Simulation summary

When trigonal Zn₃CdMg₂O₆ (space group P3m1) (+2% biaxial strain parallel to (112̄0)) is calculated with PBE+D3, the conduction-band effective mass is 0.21 m0.
We ran PBEsol on orthorhombic ordered Ga₀.₅Al₀.₅P (space group Pmn2₁) (+3% biaxial strain parallel to (001)) and found that its lowest zone-centre optic mode frequency (negative when imaginary) is 99.39 cm-1.
When orthorhombic Pt₂PdMnO₆ (space group Cmmm) is calculated with PBE+U, the largest local magnetic moment (spin contribution) is 4.620 μ_B.
Measurements on Ca3WO6 (P21/c) find a volume of 12.91 Å³/atom (diffraction). We ran PBE on Ca3WO6 (space group P21/c) and found that its average volume per atom is 13.2 Å³ per atom.